DFT results

| Crystal | Space group | Case | Theory | Remark | Result | measured |
|---|---|---|---|---|---|---|
| TiWGe₂Si₂ | F222 | vanadium substituting for titanium, doped with 25% vanadium | PBEsol | - | density of states within about 0.4 eV of the Fermi energy 0.416 states/eV per atom | - |
| ZnAsS | Pnma | - | LDA | - | density of states within about 0.4 eV of the Fermi energy 0.195 states/eV per atom | - |
| NbSiC2 | P63mc | - | PW91 | - | density of states within about 0.4 eV of the Fermi energy 0.412 states/eV per atom | - |
| Nb₂WMoS₈ | Pmm2 | tantalum substituting for niobium (Ta_{Nb}) (site 2 of 2), 1 of 4 replaced | GFN1-xTB (tight binding) | doubtful: it relaxed to a cell whose proportions differ from the given one's by over 8% | density of states within about 0.4 eV of the Fermi energy 0.489 states/eV per atom | - |
| cubic ReO₃ | Pm3̄m | fluorine substituting for oxygen (F_{O}), 1 of 24 replaced | PBEsol | doubtful | density of states within about 0.4 eV of the Fermi energy 0.270 states/eV per atom | - |
| modified-fluorite RuO₂ | - | - | r2SCAN | - | density of states within about 0.4 eV of the Fermi energy 0.453 states/eV per atom | - |
| Si₂CGe | P3m1 | boron substituting for carbon (B_{C}) (site 2 of 2), doped with 25% boron | GFN1-xTB (tight binding) | - | density of states within about 0.4 eV of the Fermi energy 0.164 states/eV per atom | - |
| Nb | - | - | r2SCAN | doubtful | density of states within about 0.4 eV of the Fermi energy 1.308 states/eV per atom | - |
| CePd₂Si₂ | I4/mmm | -1.6% biaxial strain in the (001) plane | PBEsol | - | density of states within about 0.4 eV of the Fermi energy 1.563 states/eV per atom | - |
| ZrTa₂C₃ | P3̄m1 | neutral tantalum-on-zirconium antisite defect (Ta_{Zr}), calculated in a cell of 24 atoms | PBEsol | - | density of states within about 0.4 eV of the Fermi energy 0.316 states/eV per atom | - |
| MgZrNi2In | Cmmm | - | PBE | - | density of states within about 0.4 eV of the Fermi energy 0.601 states/eV per atom | - |
| CSi3 | R-3m | H substituting for C, 1 in 8 | vdW-DF-cx | doubtful | density of states within about 0.4 eV of the Fermi energy 0.197 states/eV per atom | - |
| MoN | P63/mmc | Sn substituting for Mo (site 2 of 2), 25% Sn | WC | - | density of states within about 0.4 eV of the Fermi energy 0.304 states/eV per atom | - |
| CaMg2 | P63/mmc | neutral Mg vacancy (6-fold site), 36-atom cell | LDA | - | density of states within about 0.4 eV of the Fermi energy 0.702 states/eV per atom | - |
| InAl₂N₂As | I4̄m2 | - | RPBE | - | density of states within about 0.4 eV of the Fermi energy 0.140 states/eV per atom | - |
| Li₄Sc₂TaNbS₈ | C2/m | - | PBE | - | density of states within about 0.4 eV of the Fermi energy 0.359 states/eV per atom | - |
| AuGaO2 | P63/mmc | - | PW91 | - | density of states within about 0.4 eV of the Fermi energy 0.066 states/eV per atom | - |
| TaMoSe₄ | P6̄m2 | - | optB86b-vdW | - | density of states within about 0.4 eV of the Fermi energy 0.363 states/eV per atom | - |
| AlIn₃Ga₂Te₄S₄ | Pm | - | r2SCAN+D3(BJ)-ATM | doubtful | density of states within about 0.4 eV of the Fermi energy 0.119 states/eV per atom | - |
| BaMoP₂O₈ | C2/m | - | PW91 | - | density of states within about 0.4 eV of the Fermi energy 0.234 states/eV per atom; spin polarisation of the electronic states near the Fermi level 99.87 %; maximum site-projected spin moment 1.638 μ_B | ordered moment = 1.42 μB (for Mo, with a calculated covalent form factor, at 1.5 K, by neutron diffraction, on a powder) |
| Ta₃WGe₄Si₄ | Cm | - | LAK | - | density of states within about 0.4 eV of the Fermi energy 0.225 states/eV per atom | - |
| Ag₃Cu₃Sn₂ | Pmm2 | indium substituting for tin (In_{Sn}) (site 1 of 2), doped with 25% indium | PBE+D3 | - | density of states within about 0.4 eV of the Fermi energy 0.275 states/eV per atom | - |
| Al₃N₂P | P3m1 | cadmium substituting for aluminum (Cd_{Al}) (next to 1 N), doped with 16.7% cadmium | AM05 | - | density of states within about 0.4 eV of the Fermi energy 0.167 states/eV per atom | - |
| Hf₃CN₂ | P3̄m1 | boron substituting for nitrogen (B_{N}), 1 of 8 replaced | PBE | - | density of states within about 0.4 eV of the Fermi energy 0.223 states/eV per atom | - |